Calculations on ordered InTe₀.₅Se₀.₅ (#8) with HSE06@PBE yield a calculated band gap of 0.7 eV.
With DFT (PBE), we obtain for a (001) film of CuAuSn (about 13 Å thick ({001} on the underlying tetragonal axes), with Pb for the outermost Sn) a calculated band gap of 0.0 eV.
Calculations on AgBiS(010) (#62) (4.4 Å slab) with HSE06 hybrid DFT yield a calculated band gap of 0.9 eV.
In experiments on TlI (Cmcm), the band gap is 2.79 eV. With HSE06@PBE, we obtain for yellow thallium monoiodide a calculated band gap of 2.5 eV.
With HSE06 hybrid DFT, we obtain for Pb₃SSe₂(001) (#71) (19.2 Å slab) a calculated band gap of 0.8 eV.
Calculations on ZrVC₂(112̄0) (#166) (9.3 Å slab) with DFT-LDA yield a calculated band gap of 0.0 eV.
Calculations on Pb5SSe2Te2 (R3m) with r2SCAN meta-GGA yield a calculated band gap of 0.8 eV.
With rev-vdW-DF2, we obtain for ScInSe₃ (#156) a calculated band gap of 0.8 eV.
Calculations on SnSi₂Ge₃(100) (#31) (H-terminated 8.1 Å slab) with LAK yield a calculated band gap of 1.7 eV.
Calculations on a two-dimensional crystal of ordered In₀.₅Ga₀.₅Se₀.₅Te₀.₅ (#156) (1 monolayer) with r2SCAN+D3(BJ) yield a calculated band gap of 2.2 eV.
With PBE+D3(BJ), we obtain for ordered SnS₁.₂₅Te₀.₅Se₀.₂₅ (#6) a calculated band gap of 0.0 eV.
With DFT (PBE), we obtain for Co₃Cu₂(001) (#12) (11.8 Å slab) a calculated band gap of 0.0 eV.
With PBE+D3(BJ), we obtain for alpha-germanium(001) (H-terminated 15.6 Å slab) a calculated band gap of 0.7 eV.
With PBE0@PBE, we obtain for Li₄PCl(112̄0) (#166) (10.5 Å slab) a calculated band gap of 2.7 eV.
With HSE06@PBE, we obtain for a sheet of Bi3Sb3Se2STe6 (remark: doubtful: the step to a band edge, which was taken from another method's bands, may not hold here) a calculated band gap of 1.3 eV.
Calculations on MgZnTe2 (R3m) with HSE06@PBE yield a calculated band gap of 2.2 eV.
With DFT (PBEsol), we obtain for the (010) surface of La2PtAuAl6 (Cm) (6.5 Å film) a calculated band gap of 0.0 eV.
With PBE0, we obtain for InGaAsBi(112̄0) (#160) (13.2 Å slab) a calculated band gap of 1.3 eV.
Experimentally, bulk Sb2Se3 (Pnma) has a band gap of 1.15 eV. With PBE+D3(BJ), we obtain for a two-dimensional crystal of diantimony triselenide (Sb₂Se₃) (#62) (1 monolayer) a calculated band gap of 0.8 eV.
As measured, MnBi2Te4 (R-3m) has a band gap of 0.06 eV (film, 2 layers, 7 eV laser ARPES). Calculations on a two-dimensional crystal of MnBi₂Te₄ (#166) (2 ML) with DFT-LDA (remark: not the ground state) yield a calculated band gap of 0.5 eV.
Calculations on Li₃Al₂GaO₆(010) (#12) (12.8 Å slab) with DFT (PBEsol) yield a calculated band gap of 3.5 eV.
When bulk SiC (4H, P63mc) is measured, the band gap is 3.2 eV (298 K). With PBE+D3, we obtain for 4H-carborundum(101̄0) (H-terminated 5.4 Å slab) a calculated band gap of 3.2 eV.
With HSE06@PBE, we obtain for a (001)-cut slab of hafnium(IV) oxide (HfO₂) (approximately 8 Å thick, with Si on the outermost Hf sites) a calculated band gap of 5.3 eV.
When GaTe0.5Se0.5 (alloy, monoclinic, C2/m) is measured, the band gap is 1.8 eV (nanostructure, photoluminescence). With HSE06@PBE, we obtain for a two-dimensional crystal of ordered GaTe₀.₅Se₀.₅ (#160) (3 ML) a calculated band gap of 1.2 eV.
When CdSiAs2 (I-42d) is measured, the band gap is 1.55 eV (chalcopyrite, 298 K, direct). Calculations on chalcopyrite CdSiAs2 (I-42d) with r2SCAN meta-GGA yield a calculated band gap of 1.1 eV.
With PBEsol+D3(BJ)+SOC, we obtain for a two-dimensional crystal of SnSTe (#156) (3 ML) a calculated band gap of 0.0 eV.
With HSE06@PBE, we obtain for ordered NaCl₀.₅Br₀.₅(112̄0) (#166) (8.0 Å slab) a calculated band gap of 5.2 eV.
With DFT (PBE), we obtain for PtNiGeSi(100) (#31) (7.0 Å slab) a calculated band gap of 0.0 eV.
Calculations on the (110) surface of SnSiGe2 (I-42d) (6.3 Å film, hydrogen-capped) with HSE06@PBE yield a calculated band gap of 2.0 eV.
Calculations on the (001) surface of NaH (Fm-3m) (16.8 Å film) with HSE06@PBE yield a calculated band gap of 4.1 eV.
With HSE06@PBE, we obtain for lithium orthogermanate (Li₄GeO₄) (#63) a calculated band gap of 5.9 eV.
Experimentally, bulk CdO (phase not stated) has a band gap of 0.84 eV (indirect). Calculations on wurtzite cadmium monoxide(101̄0) (#186) (15.5 Å slab) with HSE06 hybrid DFT yield a calculated band gap of 1.2 eV.